{"formula": "rhombohedral ordered Cd0.4Zn0.6S", "sg": "R3m", "case": "(11-20) facet, film 5.9 angstroms in thickness", "xc": "PBEsol", "calculated bandgap energy [eV]": 2.3}
{"formula": "monoclinic Nb2W5TaC6", "sg": "Pm", "xc": "PBEsol", "enthalpy of formation [eV atom⁻¹]": -0.2}
{"formula": "In8PN3As4", "sg": "R3m", "xc": "PET-OMAD-S (machine-learned potential)", "enthalpy of formation [eV atom⁻¹]": 0.1}
{"formula": "trigonal ordered In0.25Ga0.5Al0.25Sb", "sg": "P3m1", "case": "(11-20) facet, film 6.6 angstroms in thickness", "xc": "PBEsol", "ionisation energy [eV]": 5.0}
{"formula": "wurtzite BN", "case": "(10-10) facet, film 8.8 angstroms in thickness", "xc": "PBE", "electron affinity (EA) [eV]": 2.6, "observed": "BN (cubic, F-43m): electron affinity = -0.3 eV"}
{"formula": "CrTaO4", "sg": "Cmmm", "case": "(010) surface, 9.8 Å film", "xc": "PBE", "net magnetization [μB per atom]": 0.5}
{"formula": "Janus SnSSe", "xc": "HSE06@PBE", "calculated bandgap energy [eV]": 1.4, "observed": "SnSSe (alloy, P-3m1): band gap = 1.59 eV (nanostructure, diffuse reflectance)"}
{"formula": "AuO2", "sg": "I41/amd", "case": "(001) surface, 7.1 Å film", "xc": "PBEsol", "DOS within ~0.2 eV of EF [states/eV per atom]": 1.099}
{"formula": "rhombohedral OsLiO3", "sg": "R-3c", "case": "Os-site Re, 1 out of 8", "xc": "PET-OMAD-S (machine-learned potential)", "ΔE_sub [eV]": -2.4}
{"formula": "SbBN2", "sg": "P-3m1", "case": "C substituting for N (next to 3 Sb), 1 in 16", "xc": "LDA", "calculated energy gap between occupied and unoccupied states [eV]": 0.000}
{"formula": "triclinic BiSbSeTe2", "sg": "P-1", "case": "neutral Sb-site vacancy, 30-atom host supercell, chemical potentials taken from the elemental phases", "xc": "LDA", "remark": "doubtful: it includes the strain energy of another functional's geometry", "E_f [eV]": 2.6}
{"formula": "wurtzite GaAs", "sg": "P63mc", "case": "(11-20) facet, film 6.0 angstroms in thickness", "xc": "PET-MAD-S 1.6 (machine-learned potential)", "specific surface energy [J/m^2]": 0.6, "observed": "GaAs (F-43m): surface energy = 0.76 J/m² ((110) face, fracture surface energy)"}
{"formula": "orthorhombic NiCo2Si6", "sg": "Immm", "case": "(110) facet, film 6.1 angstroms in thickness", "xc": "LDA", "work function φ [eV]": 5.2}
{"formula": "ZrO2", "case": "(100) film, about 8 Å thick", "xc": "PBE", "ionisation energy [eV]": 7.5}
{"formula": "rhombohedral NiCo", "sg": "R-3m", "case": "neutral Co-site vacancy, 32-atom simulation cell, Co-rich chemical potentials", "xc": "r²SCAN", "E_f [eV]": 1.7}
{"formula": "AsP", "case": "isolated sheet", "xc": "PBE", "ionisation energy [eV]": 4.5}
{"formula": "trigonal SnGeSi4", "sg": "P3m1", "case": "(11-20) facet, d_slab = 8.1 Å, hydrogen termination", "xc": "LDA", "remark": "doubtful: it includes the strain energy of another functional's geometry", "surface formation energy with respect to the bulk and H2 molecules [J/m^2]": 0.101}
{"formula": "InSb-I", "case": "In-site Mg, 1 out of 16", "xc": "PBEsol", "ΔE_sub [eV]": 0.0}
{"formula": "LaSc4InN6", "sg": "C2/m", "xc": "mBJ", "calculated bandgap energy [eV]": 1.8}
{"formula": "trigonal Al3Pt2", "sg": "P-3m1", "case": "Pt-site Pd, 1 out of 12", "xc": "r²SCAN", "DOS within ~0.4 eV of EF [states/eV per atom]": 0.178}
{"formula": "ScVC2", "sg": "R-3m", "case": "(10-10) surface, 5.3 Å film", "xc": "PET-OMat-S (machine-learned potential)", "specific surface energy [J/m^2]": 2.6}
{"formula": "rhombohedral GaInO3", "sg": "R3c", "case": "neutral Ga-site vacancy, supercell size: 40 atoms", "xc": "PBE", "average displacement of first-nearest-neighbor atoms away from the defect site [Å]": 0.221, "maximum atomic displacement in the host lattice [Å]": 0.282}
{"formula": "cubic FeMn", "sg": "Pm-3m", "case": "(110) facet, film 11.6 angstroms in thickness", "xc": "MACE-MPA-0 (machine-learned potential)", "specific surface energy [J/m^2]": 2.4}
{"formula": "orthorhombic ordered W0.5Mo0.5Se2", "sg": "Pmma", "xc": "PBE+D3(BJ)", "lattice parameter a [Å]": 12.74, "lattice constant b [Å]": 3.277, "c lattice constant [Å]": 5.677, "D_calc [g/cm^3]": 8.346, "mean NN distance [Å]": 2.529, "mean interlayer distance [Å]": 6.370}
{"formula": "2H-SnS2", "sg": "P-3m1", "case": "Hf substituting for Sn, 1 in 9", "xc": "HSE06@PBE", "calculated largest gap near EF [eV]": 1.820, "calculated energy gap between occupied and unoccupied states [eV]": 1.820, "observed": "undoped SnS2 (hexagonal, P-3m1): band gap = 2.3 eV"}
{"formula": "trigonal ordered Sn0.25Si0.25Ge0.5", "sg": "P3m1", "case": "Ge-site Sb (site 1 of 6), 1 out of 18", "xc": "optB88-vdW", "remark": "doubtful", "net spin magnetic moment per cell [μB]": 0.238, "largest on-site spin moment [μB]": 0.008}
{"formula": "MoSTe", "sg": "P63mc", "case": "sheet, 2 layers", "xc": "PBE+D3(BJ)", "mean NN distance [Å]": 2.518, "vertical distance between the top and bottom atoms [Å]": 9.836, "mean interlayer distance [Å]": 6.444}
{"formula": "rhombohedral ordered ZnS0.6Se0.4", "sg": "R3m", "xc": "PBEsol", "lattice parameter a [Å]": 3.865, "c lattice constant [Å]": 47.49, "D_calc [g/cm^3]": 4.711, "mean NN distance [Å]": 2.350, "smallest interatomic separation [Å]": 2.315}
{"formula": "tetragonal SnPbO2", "sg": "P4mm", "case": "isolated sheet, 1-layer", "xc": "r²SCAN", "remark": "doubtful", "ionisation energy [eV]": 6.0}
{"formula": "monoclinic CdSe2O5", "sg": "C2/c", "case": "(001) facet, film 5.2 angstroms in thickness", "xc": "CHGNet 0.3.0+D3(BJ) (machine-learned potential)", "specific surface energy [J/m^2]": 0.3}
{"formula": "cubic ordered Mg0.25Zn0.75S", "sg": "P-43m", "xc": "PBEsol", "enthalpy of formation [eV atom⁻¹]": -1.0}
{"formula": "monoclinic In5AlGa6As3Sb9", "sg": "Cm", "xc": "r²SCAN", "average volume per atom [Å^3/atom]": 30}